Computed values

At the LAK level, N$_3$Ru$_2$Ta$_4$ [C2/m, #12] ((001)-plane biaxial strain: +0.75%) shows a density of states N(E) averaged over approximately E$_F$ ± 0.2 eV of 0.524 states/eV per atom.
At the LAK level, Bi2FeAlO6 [C2/m] shows a density of states N(E) averaged over approximately E$_F$ ± 0.2 eV of 0.245 states/eV per atom and a degree of spin polarisation around E$_F$ of -48.98 %.
At the DFT (PBE) level, In$_2$P$_2$Pb [Cmcm, #63] (in the Au$_2$PbP$_2$ lattice) (remark: doubtful) shows a density of states N(E) averaged over approximately E$_F$ ± 0.2 eV of 0.384 states/eV per atom.
According to DFT (PBE), C$_8$NbSi$_7$ [P3m1, #156] has an E$_f$ of -0.15 eV per atom.
According to DFT (PBEsol), MgNbO$_6$Ta [P4$_2$nm, #102] (remark: doubtful) has a minimum optical phonon frequency ω$_{min}$ at the Γ point (imaginary modes negative) of -33.70 cm-1.
When unstrained MnS (α, Fm-3m) is measured, the ordered moment is 5 μB (for Mn, low temperature, neutron diffraction). According to DFT-LDA, MnS [Cmc2$_1$, #36] (uniaxial [100] strain of +0.75%) has a harmonic average of the effective mass of holes over crystal directions of 1.228 m0 and a largest local magnetic moment (spin contribution) of 3.714 μ_B.
According to DFT (PBE), 4H-Cu [P6$_3$/mmc, #194] has a minimum optical phonon frequency ω$_{min}$ at the Γ point (imaginary modes negative) of 74.68 cm-1.
At the r2SCAN meta-GGA level, TiTaO4 [P-4m2] (at 16 GPa) shows a density of states N(E) averaged over approximately E$_F$ ± 0.2 eV of 0.459 states/eV per atom, a degree of spin polarisation around E$_F$ of 80.77 % and a largest local magnetic moment (spin contribution) of 0.604 μ_B.
At the PET-MAD-S 1.6+D3(BJ) (machine-learned potential) level, AlBNP [P3m1, #156] shows a mean atomic volume of 11.3 Å^3/atom.
According to MACE-MPA-0 (machine-learned potential), C3Si5 [Amm2] has an E$_f$ of 0.34 eV per atom.
According to HSE03, BMn$_3$N$_3$ [P4/mmm, #123] has a theoretical band gap of 0.00 eV.
At the SevenNet-l3i5 (machine-learned potential) level, B$_4$NP$_3$ [P$\bar{4}$3m, #215] (remark: without LO-TO splitting) shows a top zone-centre optical mode of 917 cm-1.
According to DFT (PBEsol), Ag$_2$CoCu [P4/mmm, #123] has a ρ of 10.13 g/cm3, an average nearest-neighbor distance of 2.689 Å, a lattice parameter a of 2.689 Å, a c-axis lattice parameter of 7.669 Å and an average distance from the Ag site to its 14 nearest neighbors of 2.854 Å.
At the DFT-LDA level, Ba$_2$NbO$_6$Ru [P4/mmm, #123] ((110)-plane biaxial strain: +3%, cell clamped out of plane) shows a theoretical band gap of 0.00 eV.
At the DFT (PBE) level, a sheet of CuCl2 (+1.5% uniaxial strain in its plane, at right angles to a shortest lattice vector) (remark: doubtful) shows a lattice parameter a of 3.282 Å.
At the MACE-MPA-0 (machine-learned potential) level, CrMoN$_2$ [Pmm2, #25] shows an E$_f$ of -0.39 eV per atom.
At the DFT (PBEsol) level, As$_2$CaCoNi [I$\bar{4}$m2, #119] ((110)-plane biaxial strain: -2%) shows an out-of-plane strain normal to (110) of 2.865 %.
At the AM05 level, Ga$_2$N$_7$Sc$_5$ [C2/m, #12] shows a theoretical band gap of 0.42 eV.
According to r2SCAN meta-GGA, HgS$_2$Zn [P3m1, #156] (under 2 GPa) has an effective mass of electrons of 0.12 m0.
At the revTPSS level, Au$_4$In$_3$Sn [Pmm2, #25] ((010)-plane biaxial strain: +3%) (remark: doubtful: the k-mesh, or the interpolation on it, may be too coarse) shows a density of states N(E) averaged over approximately E$_F$ ± 0.2 eV of 0.326 states/eV per atom.
At the rev-vdW-DF2 level, S$_2$Se$_2$SnW [P3m1, #156] shows a ρ of 6.605 g/cm3, an average nearest-neighbor distance of 2.552 Å, a lattice parameter a of 3.550 Å, a c-axis lattice parameter of 12.09 Å and an average distance from the W site to its 6 nearest neighbors of 2.532 Å.
According to WC, NbWV2O8 [Cmm2] has a magnetic moment per atom of 0.22 μB per atom.
According to DFT (PBE), AsBInP [R3m, #160] has a mean atomic volume of 19.6 Å^3/atom.
At the r2SCAN meta-GGA level, Al$_4$AsP$_3$ [Cm, #8] shows a lattice parameter a of 12.95 Å, a b of 3.905 Å, a c-axis lattice parameter of 6.763 Å, a ρ of 2.720 g/cm3, an average nearest-neighbor distance of 2.377 Å and a ∠(a, c) of the conventional cell of 100.0 degrees.
According to DFT (PBEsol), GaInO$_6$Sc$_2$ [P$\bar{3}$m1, #164] has a theoretical minimum vertical band gap of 1.905 eV.
Measurements on HgTe (F-43m) find a bulk modulus of 47.59 GPa. According to DFT (PBE), HgTe [F$\bar{4}$3m, #216] has an incompressibility of 34 GPa.
According to DFT (PBEsol), Hg$_2$STe [Cm, #8] has an E$_f$ of -0.14 eV per atom.
At the HSEsol level, a free-standing 2D crystal of As$_2$S$_3$Sb$_2$Te$_3$ shows a theoretical minimum vertical band gap of 0.598 eV.
When unstrained FeSi (cubic B20, P213) is measured, the highest zone-centre phonon is 454 cm⁻¹ (single crystal, 4 K, far-infrared reflectivity). At the DFT (PBEsol) level, epsilon-FeSi (uniaxial [111] strain of +1.6%) (remark: without LO-TO splitting) shows a top zone-centre optical mode of 479 cm-1.
In the lab, unstrained Br3Ru (P63/mcm) shows a volume of 26.69 Å³/atom (293 K, diffraction). According to PBE+D3(BJ), Br$_3$Ru [P6$_3$/mcm, #193] ((0001)-plane biaxial strain: +1.2%) has a mean atomic volume of 26.5 Å^3/atom.
At the DFT (PBEsol) level, HfMnO$_3$ [R3c, #161] (remark: not the ground state) shows a ρ of 7.941 g/cm3, an average nearest-neighbor distance of 2.046 Å, a lattice parameter a of 5.348 Å, a c-axis lattice parameter of 14.26 Å and an average distance from the Hf site to its 6 nearest neighbors of 2.081 Å.
According to PBE+D3, CLi [Immm, #71] ((001)-plane biaxial strain: -2.4%) has a strain energy per atom of 5.665 meV atom⁻¹ and a direction-averaged in-plane stress σ$_{ip}$ (positive for tension) of -3.298 GPa.